MgZn3Se4 in Cm, Cm order with 46% unlike pairs / BLYP+U+D4 / total energy minus that of the Cm configuration in which 42% of pairs are unlike: -0.367 meV atom⁻¹
IGZO (InGaZnO4) in R3m, -1.5% biaxial strain in the (11-20) plane / HSE06 / calculated band gap: 3.01 eV; vs lab value: unstrained InGaZnO4 (phase not stated): band gap 3.4 eV
Cu3Au-type Mn3Ge, -0.8% biaxial strain in the (111) plane / r2SCAN / lattice parameter a: 3.768 Å / density: 7.368 g/cm^3 / avg. NN distance r_NN: 2.655 Å / shortest Ge–neighbor distance in the first coordination shell: 2.655 Å / distance from Ge to its farthest first-shell neighbor: 2.675 Å / perpendicular strain ε_⊥ along the (111) normal: 0.303 %; vs lab value: unstrained Mn3Ge (Pm-3m): a = 3.802 Å (powder, X-ray Rietveld refinement)
PdCuSbSeS in Cmc21 / PBEsol / calculated band gap: 0.00 eV
ZrMn4In in F-43m, spins parallel / LDA / net spin moment: 0.00 μB/atom
C6H4S4 in P21/c / LDA (remark: doubtful: it includes the strain energy of another functional's geometry) / formation energy per atom: 0.17 eV/atom
NiGaSe2 in Fdd2 / PBEsol+DMFT / calculated band gap: 0.51 eV
Sn6Ge2TeSe7 in I4/mmm / PBEsol / formation energy per atom: -0.36 eV/atom
Hg2ZnSb2 in P3m1, -0.5% biaxial strain in the (0001) plane / r2SCAN / density of states within about 0.2 eV of the Fermi energy: 0.403 states/eV per atom / E_strained − E_unstrained: 0.402 meV atom⁻¹ / average in-plane normal stress (+ tensile, − compressive): -0.417 GPa
C10H10I2CdN6O2 in P-1 / LDA / calculated band gap: 1.58 eV
PbHg2S2Se in C2 / rev-vdW-DF2 / electron band mass: 0.48 m_0
zinc tantalate (ZnTa2O6) in P42/mnm, +1.5% biaxial strain in the (100) plane, other dimensions held / HSE06+BSE / spectral reflectance at 589 nm: 17.09 % / n at 589 nm: 2.410
C10H6In2F4N4 in C2/m / rVV10 / min. optical phonon freq. at Γ (imag. as negative): 24.43 1/cm
WSi4C5 in P3m1 / rSCAN / density of states within about 0.2 eV of the Fermi energy: 0.158 states/eV per atom
BeZn3TeS3 in Amm2 / PBEsol / formation energy per atom: -0.71 eV/atom
FeRhCu in P4/nmm / r2SCAN (remark: doubtful: it includes the strain energy of another functional's geometry) / formation energy per atom: 0.07 eV/atom
Y4CoPtPd in P2/m / PBEsol (remark: without LO-TO splitting) / maximum zone-center phonon frequency (no LO-TO splitting): 203 1/cm
W3S2Se4 in P3m1, +1% uniaxial strain along [11-20] / HSE06+D3 / calculated lowest direct band-gap energy E_dir: 1.187 eV / hole effective mass m_h* harmonically averaged over directions: 0.801 m_0 / E_strained − E_unstrained: 0.841 meV atom⁻¹ / σ (uniaxial, tension positive): 2.081 GPa
C10H8BrSb3O2 in P21/m / LDA / calculated band gap: 0.29 eV
Cs2CdTe2 in Ibam / LDA / calculated lowest direct band-gap energy E_dir: 1.714 eV
dibromogermane (GeH2Br2) in C2/m, on the lattice of GeH2Cl2 / MS2 (remark: doubtful) / hole effective mass m_h* harmonically averaged over directions: 1.551 m_0
HgSnBi in I4mm / MACE-MPA-0 (machine-learned potential) / min. optical phonon freq. at Γ (imag. as negative): 33.26 1/cm
BaAgPbGa2 in Imm2 / SevenNet-l3i5 (machine-learned potential) / min. optical phonon freq. at Γ (imag. as negative): 40.35 1/cm
C18H12N4 in P-1, at 1 GPa / SCC-DFTB+LJ (tight binding) / calculated band gap: 1.86 eV
Y2PdMn3Al4 in P-4m2 / HSE12 / density of states within about 0.2 eV of the Fermi energy: 0.333 states/eV per atom / spin polarization P close to the Fermi level: 28.56 % / largest local spin magnetic moment μ_spin: 4.371 Bohr magnetons
BaSr2RhO5 in Immm / r2SCAN / calculated band gap: 0.00 eV
ZrV5Cr2 in I4/mmm / r²SCAN+rVV10 / density of states within about 0.2 eV of the Fermi energy: 1.542 states/eV per atom
KNbO3 in Pm-3m, at 8 GPa / LAK / average volume per atom: 12.8 Å^3/atom; vs lab value: KNbO3 (P4mm) at ambient pressure: volume 12.98 Å³/atom (diffraction)
Pb3BeSSe3 in Cm / SG4 / average volume per atom: 26.1 Å^3/atom
Sc8Si in I4/mmm / HSE12 (remark: doubtful: it relaxed to a cell whose proportions differ from the given one's by over 8%) / density of states within about 0.2 eV of the Fermi energy: 1.081 states/eV per atom
Ni2Cu5 in C2/c / r2SCAN / density: 9.263 g/cm^3 / avg. NN distance r_NN: 2.482 Å / lattice parameter a: 11.11 Å / b-axis lattice constant: 4.335 Å / c-axis lattice parameter: 6.484 Å / β (conventional cell): 92.57 deg
K2PbF2I4 in I4/mmm / r2SCAN / average volume per atom: 35.3 Å^3/atom